La$_{5}$Sn$_{4}$(010) surface [Pnma, no. 62]; r2SCAN meta-GGA; WF 4.1 eV
Ba2Ga6O11 [Pnnm]; r2SCAN meta-GGA; net magnetic moment μ 0.0 μB per atom
Ca$_{3}$Fe$_{2}$Re$_{2}$O$_{12}$ [P1, no. 1]; r2SCAN meta-GGA; atomic volume 12 Å3/atom
perovskite TbVO$_{3}$ [Pnma, no. 62]; r2SCAN+U; crystallographic density D$_{x}$ 7.55 g/cc; energy relative to competing phases -66 meV/atom
CdI2-type RhTe$_{2}$; r2SCAN+D4; bulk modulus B 58 GPa
matlockite (PbClF) [P4/nmm, no. 129]; r2SCAN+rVV10; atomic volume 20 Å3/atom [measured: volume 20.32 Å³/atom (diffraction)]
SmIO$_{5}$ [C2/c, no. 15]; r2SCAN meta-GGA; E$_{f}$ -1.6 eV/atom
ZnPdPt$_{2}$O$_{6}$ [Cmmm, no. 65], neutral vacant O site; r2SCAN meta-GGA; change in total supercell magnetisation on introducing a vacancy 0.00 μB
β-MnB(110) surface; r2SCAN meta-GGA; WF 4.5 eV
Zr$_{2}$TcAl [P4/mmm, no. 123]; r2SCAN meta-GGA; crystallographic density D$_{x}$ 6.89 g/cc; energy relative to competing phases -2 meV/atom; atomisation energy per atom 5.82 eV/atom; density of states at the Fermi energy 0.30 per eV per atom
GeSb$_{4}$Se$_{7}$ [P$\bar{3}$m1, no. 164]; r2SCAN+D4; formation energy of a surface Se vacancy 1.65 eV
Sc3GeTe2 [P-3m1]; r2SCAN+rVV10; crystallographic density D$_{x}$ 5.37 g/cc; energy relative to competing phases 35 meV/atom; atomisation energy per atom 4.87 eV/atom; density of states at the Fermi energy 0.39 per eV per atom